Computed values

compound & space group & case & method & result & lab value \\
\hline
Rh$_2$CuSi (rhodium copper silicide) & Fm$\bar{3}$m & compare: mixture & RPBE & volume V from the Hammer–Hansen–Nørskov functional (RPBE) 13.04 Å^3/atom; RPBE formation energy -0.513 eV atom⁻¹ & - \\
Li2ScCuAs2 & P3m1 & - & r2SCAN & theoretical band-gap energy 0.0 eV & - \\
LiMgAs (lithium magnesium arsenide) & R$\bar{3}$m & - & r2SCAN+rVV10 & mass density 3.00 g/cm³; energy above the convex hull of competing phases 11 meV atom⁻¹; E$_{coh}$ 3.04 eV atom⁻¹ & - \\
ordered Rb$_{0.5}$K$_{0.5}$Te & P$\bar{6}$2m & - & HSE06 & theoretical smallest valence-to-conduction band separation at the same k-point 1.72 eV & - \\
BaTi2O5 & C2 & - & HSE06 & theoretical band-gap energy 3.7 eV & band gap = 3.4 eV (single crystal, optical absorption edge) \\
TaIr3 & Pm-3n & - & PBE & magnetization M 0.0 μB per atom & - \\
Ni$_4$O$_5$ (nickel oxide) & C2/m & - & r2SCAN+U & mass density 5.92 g/cm³; DOS at the Fermi level 0.224 per eV per atom & - \\
Ag2GaAlTe4 & I-4 & - & HSE06 & theoretical band-gap energy 1.6 eV & - \\
Mg4TlPb & P4/mmm & - & r2SCAN & magnetization M 0.0 μB per atom & - \\
LiTi2O4 & R-3m & - & r2SCAN+U & mass density 3.69 g/cm³ & - \\
intermetallic Gd$_5$TiCo$_2$ & I4/mcm & - & PBE & enthalpy of formation 0.0 eV atom⁻¹ & - \\
Sr(OH)F·2H2O & Cmc21 & - & r2SCAN+rVV10 & V/N 9 Å^3/atom & - \\